Calculated properties

When zinc-blende GaN in F-43m (-0.8% uniaxial strain along [110]) is calculated with Tersoff (force field), the volume is 11.3 Å³ per atom. Experiment gives unstrained GaN (P63mc) a volume of 11.52 Å³/atom (diffraction).
We ran r²SCAN on monoclinic Ag₃IrNiPt₂ in No. 8 and found that its mean distance from the Pt site to its first shell of neighbours is 2.769 Å.
We ran PBEsol+DMFT on tetragonal AlCaNi₂ in No. 123 and found that its computed band gap is 0.00 eV.
When rhombohedral HgS₂Te₃Zn₄ in No. 160 is calculated with GGA-PBEsol, the formation energy is -0.41 eV per atom.
When orthorhombic Ni₃Sb₂ in No. 72 is calculated with r²SCAN, the formation energy is -0.12 eV per atom.
We ran DFT-LDA on cubic AlIrMgZr in No. 216 and found that its elastic constant C44 is 111.5 GPa, its Poisson's ratio (Hill average) is 0.309, its longitudinal speed of sound in a polycrystal is 5.395 km/s, its transverse speed of sound in a polycrystal is 2.836 km/s and its elastic Debye temperature is 374.5 K.
We ran GGA-PBEsol on rhombohedral AlLaO₆ScY in No. 146 and found that its computed band gap is 4.32 eV.
When famatinite-type In3GaAs4 in I-42m (+3% uniaxial strain along [001], other dimensions held) is calculated with CAM-B3LYP, the computed band gap is 2.27 eV. Measurements on unstrained In0.75Ga0.25As (alloy, F-43m) find a band gap of 0.57 eV (12 K, band-to-band photoluminescence peak).